Calculated properties

We ran mBJ on K5SnAs3 [P21/c] (-0.5% biaxial strain in the (001) plane) and found that its electron effective mass is 0.39 m_e.
We ran PET-OMAD-S+D3(BJ) (machine-learned potential) on Ba2ZrTiO6 [P4/mmm] and found that its volume is 13.4 Å³/atom.
We ran SevenNet-l3i5 (machine-learned potential) on Ni₅Fe₂ [C2/m, monoclinic] (biaxial ε∥ = +3%, (001) plane) and found that its volume is 11.2 Å³/atom.
When ordered In₀.₆Ga₀.₄P₀.₄As₀.₆ [R3m, rhombohedral] (biaxial ε∥ = +0.5%, (0001) plane) is calculated with PBEsol, the volume is 25.0 Å³/atom.
We ran PET-MAD-S 1.6 (machine-learned potential) on PbCu₂GeS₄ [I-4, tetragonal] (biaxial ε∥ = -1.2%, (001) plane) and found that its volume is 21.6 Å³/atom.
We ran SevenNet-l3i5+D3(BJ) (machine-learned potential) on ordered In₀.₅Ga₀.₅Te [P-6m2, hexagonal] and found that its formation energy is -0.29 eV/atom.
We ran GFN1-xTB (tight binding) on ordered Ta₀.₅Nb₀.₅MoS₄ [Pm, monoclinic] and found that its volume is 16.5 Å³/atom.
We ran LDA on MnAs₂O₆ [P-31m, trigonal] and found that its magnetic moment is 0.56 μB/atom.
When Ta2N [I41/amd] is calculated with PBE (remark: doubtful: it includes the strain energy of another functional's geometry), the formation energy is -0.83 eV/atom. Experiment gives Ta2N (hexagonal) a formation enthalpy of -0.935 eV/atom (298 K).
When rock salt columbium carbide (+1.6% biaxial (001) strain at constant perpendicular cell length) is calculated with PBE, the calculated band gap is 0.00 eV. Experiment gives unstrained NbC (Fm-3m) a band gap of 0 eV (a metal, no gap).
When MnTiBa₂O₆ [Fm-3m, cubic] is calculated with PBEsol+U (remark: not the ground state; doubtful), the hole mass (harmonic mean over directions) is 1.113 m_e.
When AlNbWN₃ [P-6, hexagonal] is calculated with PBE, the volume is 10.9 Å³/atom.
When Pt5Ge2Si3 [P4/mmm] is calculated with SevenNet-0 (machine-learned potential) (remark: doubtful: it relaxed to a cell whose proportions differ from the given one's by over 8%), the lowest optical phonon at the zone centre (negative if imaginary) is -77.31 cm⁻¹.
We ran r2SCAN on VMnN₂Br₂ [P-6m2, hexagonal] (biaxial ε∥ = +0.75%, (0001) plane) and found that its calculated band gap is 0.00 eV.
We ran PBE+U on Sm4NiCo2O10 [I4/mmm] and found that its volume is 11.5 Å³/atom.
When AlB2-type calcium disilicide is calculated with SevenNet-0 (machine-learned potential), the energy relative to the R-3m structure is 58.05 meV/atom.